Calculated properties

| Formula | Symmetry | System | Method | Remark | Largest local magnetic moment (spin contribution) [μ_B] | measured |
|---|---|---|---|---|---|---|
| Na3FeO4 | Pmn2_1 | - | HSE03 | - | 2.489 | - |
| ScVBr6 | P-31m | with the lattice vectors of ScVCl6 | HSE06 hybrid DFT | - | 1.857 | - |
| MgCoF4 | Cmmm | - | DFT (PBEsol) | - | 2.627 | - |
| BaCrFeO4 | Cm | - | PBE+U | - | 4.130 | - |
| ThCo2Ge2 | P4/nmm | spins alternating (110) planes | DFT-LDA | doubtful | 0.029 | - |
| K2CrI6O18 | P-1 | - | PBE+U | - | 2.150 | - |
| Ni3Cu5In4 | P6_3/mmc | - | DFT (PBE) | - | 0.000 | - |
| LaGdV2O6 | P4/mmm | - | PBEsol+U | not the ground state | 6.919 | - |
| La3FeWO9 | P63 | - | r2SCAN meta-GGA | - | 4.060 | - |
| Mg3FeF8 | Cmmm | - | PBEsol+U | - | 3.811 | - |
| spinel Co3O4 | - | - | PBEsol+U | - | 2.985 | ordered moment 3.26 μB (spinel, powder, for Co, 4.2 K, neutron diffraction) |
| spinel CdCr2S4 | Fd-3m | - | PBE0 | - | 2.872 | ordered moment 3 μB (normal cubic spinel, single crystal, for Cr, 2 K, SQUID magnetometry) |
| Ba4SrV5O14 | P-3m1 | - | PBE+U | - | 2.430 | - |
| AgCoF4 | P2_13 | - | r2SCAN meta-GGA | - | 3.030 | - |
| CuRh2O4 | Fd-3m | - | r2SCAN meta-GGA | - | 0.357 | CuRh2O4 (I41/amd): ordered moment 0.56 μB (for Cu, reduced by quantum fluctuations, at 4 K, by neutron diffraction, on a powder) |
| PbMnO3 | P6_3/mmc | - | DFT (PBE) | - | 2.447 | - |